Computed values

Crystal & Space group & Case & measured & Method & Calculated bandgap energy [eV] \\
\hline
rhombohedral TaBiBa₂O₆ & - & under biaxial strain of +1.5% in the (101̄0) plane & TaBiBa2O6 (R-3): band gap = 3.2 eV (film, 40 nm, optical absorption) & PBE0@PBE & 4.2 \\
Li2CuAs & Fm-3m & on the lattice of Li2CuSb & - & vdW-DF-cx & 0.0 \\